Compound & Symmetry & Case & Functional & Remark & Result & measured \\
\hline
Ir2Mg & Cmcm & - & r2SCAN+rVV10 & - & E_form -0.10 eV/atom & - \\
Cd3PI3 & Pm & - & r2SCANh & - & static relative permittivity 8.4 & - \\
chalcopyrite SnZnP2 & I-42d & temperature: 300 & HSE & - & lattice part of the thermal conductivity parallel to c at 300 K (Boltzmann transport theory, HSE06 hybrid DFT) 38.86 W m-1 K-1 & thermal conductivity = 4.2 W/(m K) (polycrystal, 300 K, flash thermal diffusivity) \\
ZrO2 & P4_2/nmc & - & PBE0 & - & calculated minimum vertical gap between the valence and conduction bands 6.59 eV; calculated electronic band gap Eg with SOC included 6.50 eV; mass density 6.11 g/cm³; signed distance to the hull of all other phases (positive above) 32 meV/atom & band gap = 5.8 eV (tetragonal), density = 6.1 g/cm³ (tetragonal, high-temperature form); ZrO2 (tetragonal, P42/nmc): smallest direct gap = 5.87 eV (film, nanostructure, 5 nm layers in Al2O3 nanolaminate, Al2O3 absorption subtracted, optical transmission and reflection) \\
La3P2Te & C2/m & - & r²SCAN & - & reflectivity difference ΔR between polarisations at λ = 633 nm 0 points; mean imaginary relative permittivity ε″ due to interband transitions in the 800–2500 nm range 1.4; average C_abs/V of a small sphere in water (λ = 700–1350 nm) 11.4 μm² per μm³; average C_abs/V of a small sphere in water (λ = 400–700 nm) 8.3 μm² per μm³ & - \\
TcSc2Ge2 & P4/mbm & - & r2SCAN with the coupling to phonons & - & γ (r2SCAN, with SOC correction if any) 8.59 mJ/(mol K²) & - \\
NbTmSr2O6(100) surface & Imm2 & - & r²SCAN & perhaps lowered by a distortion & surface energy γ 1.14 J/m² & - \\
kesterite ZnAg2GeS4 & I-4 & - & HSE06+D3 & - & calculated minimum vertical gap between the valence and conduction bands 2.28 eV; mass density 4.80 g/cm³; signed distance to the hull of all other phases (positive above) -18 meV/atom & ZnAg2GeS4 (tetragonal): density = 4.6799 g/cm³ (calculated from X-ray cell); ZnAg2GeS4 (tetragonal, I-42m): band gap = 2.5 eV \\
Nb2HfC3(001) surface & I4/mmm & - & r²SCAN & - & surface energy γ 1.62 J/m² & - \\
InAsTe3 & R3m & - & r2SCAN+rVV10 & - & calculated VBM–CBM gap 0.76 eV & - \\
GdKS2 & R-3m & temperature: 300 & Boltzmann equation in the hybrid HSE06 & without scattering by spins & orientationally averaged κph at T = 300 K from the BTE with HSE06 force constants 3.92 W m-1 K-1; lowest directional lattice thermal conductivity at 300 K from the Boltzmann transport equation with HSE06 2.06 W m-1 K-1; ratio of maximum to minimum directional lattice thermal conductivity at 300 K from the Boltzmann transport equation with HSE06 2.36 & - \\
PbMn2O6 & P-31m & - & r2SCAN+U & - & spin-spiral stabilization energy relative to the most stable collinear configuration 0.7 meV per magnetic atom; spin-spiral rotation angle per unit length 255 ° per nm; spin-spiral wavelength λ 14 Å; canting angle from collinear alignment of the spin spiral's closest spins that rotate relative to each other 86 ° & - \\